Simulation summary

We ran PET-MAD, Reuss's bound at 300 K, on a structure that the potential relaxed and DFT didn't on C15 ZrMo₂ (Fd-3m) and found that its bulk modulus K is 135 GPa. When it is measured, the bulk modulus is 200.4 GPa (C15 Laves, polycrystal, sample with 5% Mo, corrected for porosity, ultrasonic pulse-echo). We ran DFT (PBEsol) on dimorphite (As₄S₃) and found that its bulk modulus K is 8 GPa. When As4S3 (Pnma) is measured, the bulk modulus is 17 GPa (dimorphite, static compression). When WB₄ (P6₃/mmc) is calculated with RPBE, the bulk modulus K is 286 GPa. In experiments on WB4 (hexagonal hP10, P63/mmc), the bulk modulus is 262.5 GPa (single crystal, 295 K, single-crystal X-ray diffraction under pressure to 54 GPa). We ran PBEsol, Reuss's bound at 300 K, on the crystal relaxed again in that on Fe3Al2Si3O12 (Ia-3d) and found that its bulk modulus K is 164 GPa. Experimentally, Fe3Al2Si3O12 (Ia-3d) has a bulk modulus of 175.1 GPa (polycrystal, ultrasonic). When rock-salt LiCl (Fm-3m) is calculated with optB86b-vdW, the bulk modulus K is 35 GPa. Experimentally, it has a bulk modulus of 29.8 GPa. We ran B3LYP on B1 MgS and found that its bulk modulus K is 75 GPa. Experiment gives it a bulk modulus of 78.9 GPa (powder, high-pressure equation of state). We ran vdW-DF2 on BaMnF₄ (Cmc2₁) and found that its bulk modulus K is 52 GPa. When Ti2AlN (P63/mmc) is calculated with MS2, the bulk modulus K is 168 GPa. In experiments on it, the bulk modulus is 169 GPa (powder, synchrotron X-ray diffraction in a diamond anvil cell to about 50 GPa). We ran r²SCAN+rVV10 on NaCl-type NaBr and found that its bulk modulus K is 24 GPa. In the lab, NaBr (Fm-3m) shows a bulk modulus of 19.9 GPa (NaCl structure, 298 K, adiabatic). We ran PET-OMAD, Reuss's bound at 300 K, on a structure that the potential relaxed and DFT didn't on Y₃Ga₅O₁₂ garnet and found that its bulk modulus K is 159 GPa. Experimentally, it has a bulk modulus of 175 GPa (garnet, single crystal, from measured elastic constants, Brillouin scattering). When CuSe₃Br (Pmna) is calculated with RPBE (remark: it relaxed far from the starting structure), the bulk modulus K is 12 GPa. We ran AM05 on Bi₂MnTe₄ (R-3m) and found that its bulk modulus K is 20 GPa. When TbIG (Tb₃Fe₅O₁₂) is calculated with PBE0, the bulk modulus K is 168 GPa. When rutile-type MnF₂ is calculated with AM05, the bulk modulus K is 88 GPa. Measurements on it find a bulk modulus of 88.8 GPa (rutile, 300 K, adiabatic, Hill average of single-crystal constants, pulse ultrasonic). We ran optB88-vdW on fcc Cu and found that its bulk modulus K is 140 GPa. When it is measured, the bulk modulus is 140 GPa (293 K, soft). When chalcopyrite CdGeAs₂ (I-42d) is calculated with optB86b-vdW, the bulk modulus K is 56 GPa. Experiment gives it a bulk modulus of 69.7 GPa. We ran DFT (PBE) on BaTiSi₃O₉ (P-6c2) and found that its bulk modulus K is 108 GPa. In experiments on it, the bulk modulus is 117.9 GPa (benitoite, low-pressure hexagonal, single crystal, single-crystal X-ray diffraction compression). We ran hybrid DFT (HSE06) on scheelite-type BaWO₄ (I4₁/a) and found that its bulk modulus K is 59 GPa. As measured, it has a bulk modulus of 57 GPa. When rock-salt RbCl (Fm-3m) is calculated with r²SCAN+rVV10, Reuss's bound at 300 K, the bulk modulus K is 16 GPa. In experiments on it, the bulk modulus is 15.55 GPa (rocksalt, 298 K, isothermal, from compiled elastic constants). When CoCO₃ (R-3c) is calculated with PBEsol, Reuss's bound at 300 K, on the crystal relaxed again in that, the bulk modulus K is 118 GPa. Experimentally, it has a bulk modulus of 125 GPa (calcite structure, powder, 300 K, high-pressure energy-dispersive XRD). When Nb₄AlC₃ MAX phase is calculated with hybrid DFT (HSE06), the bulk modulus K is 237 GPa. We ran r²SCAN+D4 on half-Heusler HfNiSn (F-43m) and found that its bulk modulus K is 141 GPa. We ran rev-vdW-DF2 on Cr₂GaC (P6₃/mmc) and found that its bulk modulus K is 177 GPa. Experiment gives it a bulk modulus of 188 GPa (MAX phase). When post-perovskite CaIrO₃ is calculated with vdW-DF-cx, the bulk modulus K is 174 GPa. As measured, CaIrO3 (Cmcm) has a bulk modulus of 180.2 GPa (powder, in situ x-ray diffraction under pressure).